tetragonal ordered Mo2.5W0.5Si in P-4m2, #115 was studied in r2SCAN, where its volume equals 14.6 Å³ per atom.

Within r2SCAN, monoclinic Sr2CuAgZn in Cm, #8 is found to have a volume of 25.9 Å³ per atom.

Within r2SCAN+D3(BJ), Ca2AuO2Cl in R-3m is found to have a volume of 18.6 Å³ per atom.

When Pd2B (Pnnm) is measured, the volume is 12.47 Å³/atom (diffraction). orthorhombic Pd2B in Pnnm, #58 was studied in PBEsol, where its volume equals 12.4 Å³ per atom.

Within PBEsol, orthorhombic Y3Sn3Ge in Cmcm, #63 is found to have a volume of 25.2 Å³ per atom.

tetragonal RhCoP in P4/nmm, #129 was studied in SevenNet-l3i5 (machine-learned potential), where its volume equals 12.1 Å³ per atom.

Within PBEsol, monoclinic ordered Al0.8Ga0.2P0.4As0.6 in Cm, #8 is found to have a volume of 21.8 Å³ per atom.

Within PBEsol, monoclinic ordered AlP0.2Sb0.6As0.2 in Cm, #8 is found to have a volume of 26.0 Å³ per atom.

Measurements on MgAg3 (Pm-3m) find a volume of 17.34 Å³/atom (diffraction). Within r2SCAN, D023 MgAg3 in I4/mmm, #139 is found to have a volume of 17.4 Å³ per atom.

Within r2SCAN, monoclinic K2Cd2F2BrCl3 in Pm, #6 is found to have a volume of 27.1 Å³ per atom.

Within PBEsol, tetragonal Sn3Te in P4/mmm, #123 is found to have a volume of 29.1 Å³ per atom.

Within HSE06, tetragonal Ti4CuNi in P4/mmm, #123 is found to have a volume of 14.9 Å³ per atom.